Computed values

Task: estimate the GGA-PBEsol result for ordered PtGe0.5Si0.5 (P4/mmm).
Answer: near-Fermi-level density of states (DOS, window half-width ≈ 0.2 eV) 0.480 states/eV per atom, mean Fermi velocity ⟨vF⟩ 6.753 10⁵ m/s, Drude plasma energy ħω_p averaged over directions 6.748 eV, in-plane Drude plasma frequency 6.746 eV, Drude plasma energy ħω_p along the c axis 6.752 eV and direction-averaged ρλ 8.484 10⁻¹⁶ Ω m²

Q: What does GGA-PBEsol give for NbWCo6 (P-6m2)?
A: The near-Fermi-level density of states (DOS, window half-width ≈ 0.2 eV) is 0.961 states/eV per atom, the GH is 146.9 GPa, the modulus of elasticity (Hill average) is 376.9 GPa, the C11 is 493.6 GPa, the C12 is 199.1 GPa and the C13 is 167.7 GPa.

Q: What does r²SCAN give for WTaAl2 (P4/mmm) (in the TiTaAl2 lattice)?
A: The near-Fermi-level density of states (DOS, window half-width ≈ 0.2 eV) is 0.553 states/eV per atom, the mean Fermi velocity ⟨vF⟩ is 5.405 10⁵ m/s, the Drude plasma energy ħω_p averaged over directions is 6.324 eV, the in-plane Drude plasma frequency is 6.429 eV, the Drude plasma energy ħω_p along the c axis is 6.108 eV and the direction-averaged ρλ is 8.619 10⁻¹⁶ Ω m².

Task: estimate the r²SCAN result for CsCl-type MgAu.
Answer: near-Fermi-level density of states (DOS, window half-width ≈ 0.2 eV) 0.259 states/eV per atom, mean Fermi velocity ⟨vF⟩ 13.64 10⁵ m/s, Drude plasma energy ħω_p averaged over directions 8.985 eV and direction-averaged ρλ 8.854 10⁻¹⁶ Ω m²

Q: What does WC give for molybdenum (under 5 GPa pressure)?
A: The near-Fermi-level density of states (DOS, window half-width ≈ 0.2 eV) is 0.618 states/eV per atom, the mean Fermi velocity ⟨vF⟩ is 8.110 10⁵ m/s, the Drude plasma energy ħω_p averaged over directions is 9.049 eV and the direction-averaged ρλ is 5.696 10⁻¹⁶ Ω m².
Experiment gives Mo (Im-3m) a product of resistivity and mean free path of 7.7 10⁻¹⁶ Ω m² (film, 295 K, by Fuchs' model, Fuchs-Sondheimer fit of resistivity against thickness). Experiment gives Mo (Im-3m) at ambient pressure a plasma energy of 7.2 eV (295 K, Drude fit).

Task: estimate the GGA-PBEsol result for B2 MgAg.
Answer: near-Fermi-level density of states (DOS, window half-width ≈ 0.2 eV) 0.280 states/eV per atom, mean Fermi velocity ⟨vF⟩ 12.71 10⁵ m/s, Drude plasma energy ħω_p averaged over directions 8.519 eV and direction-averaged ρλ 9.082 10⁻¹⁶ Ω m²

Task: estimate the GGA-PBE result for CsCl-type PdCu (+2.4% biaxial strain in (001), no Poisson relaxation) (remark: doubtful).
Answer: near-Fermi-level density of states (DOS, window half-width ≈ 0.2 eV) 0.683 states/eV per atom

Task: estimate the DFT-LDA result for titanium(II) hydride (I4/mmm) (in the HfH2 lattice).
Answer: near-Fermi-level density of states (DOS, window half-width ≈ 0.2 eV) 0.338 states/eV per atom, mean Fermi velocity ⟨vF⟩ 2.671 10⁵ m/s, GH 39.46 GPa, modulus of elasticity (Hill average) 98.19 GPa, C11 141.6 GPa and C12 31.90 GPa

Q: What does GGA-PBEsol give for hexagonal vanadium diboride (under 5 GPa pressure)?
A: The near-Fermi-level density of states (DOS, window half-width ≈ 0.2 eV) is 0.381 states/eV per atom, the mean Fermi velocity ⟨vF⟩ is 5.138 10⁵ m/s, the Drude plasma energy ħω_p averaged over directions is 6.265 eV, the in-plane Drude plasma frequency is 5.974 eV, the Drude plasma energy ħω_p along the c axis is 6.809 eV and the direction-averaged ρλ is 7.005 10⁻¹⁶ Ω m².

Task: estimate the r²SCAN result for platinum (under 5 GPa pressure).
Answer: near-Fermi-level density of states (DOS, window half-width ≈ 0.2 eV) 1.693 states/eV per atom, mean Fermi velocity ⟨vF⟩ 4.499 10⁵ m/s, Drude plasma energy ħω_p averaged over directions 9.019 eV and direction-averaged ρλ 3.553 10⁻¹⁶ Ω m²
When Pt (Fm-3m) at ambient pressure is measured, the plasma energy is 5.15 eV (Drude fit by eye to infrared optical constants).

Task: estimate the GGA-PBE result for CsCl-type ruthenium monoaluminide.
Answer: near-Fermi-level density of states (DOS, window half-width ≈ 0.2 eV) 0.813 states/eV per atom, mean Fermi velocity ⟨vF⟩ 5.450 10⁵ m/s, Drude plasma energy ħω_p averaged over directions 7.688 eV and direction-averaged ρλ 5.631 10⁻¹⁶ Ω m²

Q: What does GGA-PBEsol give for ordered Hf0.5Ti0.5Si (P4/mmm)?
A: The near-Fermi-level density of states (DOS, window half-width ≈ 0.2 eV) is 0.277 states/eV per atom, the mean Fermi velocity ⟨vF⟩ is 3.267 10⁵ m/s, the Drude plasma energy ħω_p averaged over directions is 2.319 eV, the in-plane Drude plasma frequency is 2.278 eV, the Drude plasma energy ħω_p along the c axis is 2.398 eV and the direction-averaged ρλ is 36.16 10⁻¹⁶ Ω m².

Q: What does DFT-LDA give for CaAl2Si2 (P-3m1)?
A: The near-Fermi-level density of states (DOS, window half-width ≈ 0.2 eV) is 0.147 states/eV per atom.

Q: What does optB88-vdW give for fcc Ca (Fm-3m) (at 1 GPa)?
A: The near-Fermi-level density of states (DOS, window half-width ≈ 0.2 eV) is 1.172 states/eV per atom, the mean Fermi velocity ⟨vF⟩ is 3.098 10⁵ m/s, the Drude plasma energy ħω_p averaged over directions is 3.401 eV and the direction-averaged ρλ is 12.99 10⁻¹⁶ Ω m².

Q: What does MS2 give for cubic perovskite YRh3B?
A: The near-Fermi-level density of states (DOS, window half-width ≈ 0.2 eV) is 0.667 states/eV per atom.

Q: What does r²SCAN give for Hf (Fm-3m)?
A: The near-Fermi-level density of states (DOS, window half-width ≈ 0.2 eV) is 1.345 states/eV per atom, the mean Fermi velocity ⟨vF⟩ is 4.625 10⁵ m/s, the GH is 50.17 GPa, the modulus of elasticity (Hill average) is 129.5 GPa, the C11 is 142.1 GPa and the C12 is 83.68 GPa.
In experiments on Hf (P63/mmc), the shear modulus is 55.8 GPa (single crystal, Hill average of measured single-crystal constants). In experiments on Hf (hcp, P63/mmc), the Young's modulus is 141 GPa.

Q: What does GGA-PBE give for lanthanum monoselenide (Fm-3m) (in the LaSb lattice)?
A: The near-Fermi-level density of states (DOS, window half-width ≈ 0.2 eV) is 0.852 states/eV per atom and the mean Fermi velocity ⟨vF⟩ is 4.979 10⁵ m/s.

Q: What does DFT-LDA give for B19 WIr (under biaxial strain of -0.75% in the (001) plane)?
A: The near-Fermi-level density of states (DOS, window half-width ≈ 0.2 eV) is 0.615 states/eV per atom and the mean Fermi velocity ⟨vF⟩ is 5.876 10⁵ m/s.

Task: estimate the r²SCAN result for RuWN (P4/nmm) (in the ZrWN lattice).
Answer: near-Fermi-level density of states (DOS, window half-width ≈ 0.2 eV) 0.926 states/eV per atom

Task: estimate the GGA-PBE result for TiTaW2 (P4/mmm).
Answer: near-Fermi-level density of states (DOS, window half-width ≈ 0.2 eV) 1.238 states/eV per atom, mean Fermi velocity ⟨vF⟩ 4.887 10⁵ m/s, GH 65.75 GPa, modulus of elasticity (Hill average) 179.2 GPa, C11 308.7 GPa and C12 165.9 GPa

Task: estimate the r²SCAN result for WMo2 (I4/mmm).
Answer: near-Fermi-level density of states (DOS, window half-width ≈ 0.2 eV) 0.514 states/eV per atom and mean Fermi velocity ⟨vF⟩ 7.591 10⁵ m/s

Task: estimate the PBEsol+SOC result for fluorite-type platinum dialuminide (Fm-3m) (under 4.5 GPa pressure).
Answer: near-Fermi-level density of states (DOS, window half-width ≈ 0.2 eV) 0.382 states/eV per atom and mean Fermi velocity ⟨vF⟩ 9.619 10⁵ m/s

Q: What does GGA-PBE give for Ti2NbCN2 (I4/mmm) (in the Ti2HfCN2 lattice)?
A: The near-Fermi-level density of states (DOS, window half-width ≈ 0.2 eV) is 0.369 states/eV per atom.

Q: What does DFT-LDA give for MAX-phase Ti2CGe (under 6 GPa pressure) (remark: doubtful)?
A: The near-Fermi-level density of states (DOS, window half-width ≈ 0.2 eV) is 0.367 states/eV per atom.

Q: What does r²SCAN give for cubic Laves phase LaNi2?
A: The near-Fermi-level density of states (DOS, window half-width ≈ 0.2 eV) is 0.552 states/eV per atom.

Q: What does GGA-PBEsol give for PtCu2Al (P-3m1)?
A: The near-Fermi-level density of states (DOS, window half-width ≈ 0.2 eV) is 0.419 states/eV per atom, the mean Fermi velocity ⟨vF⟩ is 6.053 10⁵ m/s, the GH is 69.42 GPa, the modulus of elasticity (Hill average) is 183.8 GPa, the C11 is 270.9 GPa and the C12 is 134.5 GPa.

Q: What does GGA-PBE give for ZrTi2C3 (Immm)?
A: The near-Fermi-level density of states (DOS, window half-width ≈ 0.2 eV) is 0.153 states/eV per atom.

Task: estimate the GGA-PBEsol result for WSiC2 (P63mc).
Answer: near-Fermi-level density of states (DOS, window half-width ≈ 0.2 eV) 0.365 states/eV per atom, GH 114.9 GPa, modulus of elasticity (Hill average) 296.3 GPa, C11 412.3 GPa, C12 153.2 GPa and C13 124.3 GPa

Q: What does PBE+SOC give for elemental rubidium (Im-3m) (under 3 GPa pressure)?
A: The near-Fermi-level density of states (DOS, window half-width ≈ 0.2 eV) is 0.927 states/eV per atom and the mean Fermi velocity ⟨vF⟩ is 5.963 10⁵ m/s.

Task: estimate the r²SCAN result for titanium nickelide (P4/nmm).
Answer: near-Fermi-level density of states (DOS, window half-width ≈ 0.2 eV) 1.178 states/eV per atom and mean Fermi velocity ⟨vF⟩ 2.246 10⁵ m/s

Q: What does LDA (VWN) give for CrB-type nickel monoboride?
A: The near-Fermi-level density of states (DOS, window half-width ≈ 0.2 eV) is 0.284 states/eV per atom and the mean Fermi velocity ⟨vF⟩ is 4.546 10⁵ m/s.

Q: What does r²SCAN give for fluorite-type scandium(II) hydride (Fm-3m)?
A: The near-Fermi-level density of states (DOS, window half-width ≈ 0.2 eV) is 0.223 states/eV per atom, the mean Fermi velocity ⟨vF⟩ is 5.922 10⁵ m/s, the Drude plasma energy ħω_p averaged over directions is 4.840 eV and the direction-averaged ρλ is 12.67 10⁻¹⁶ Ω m².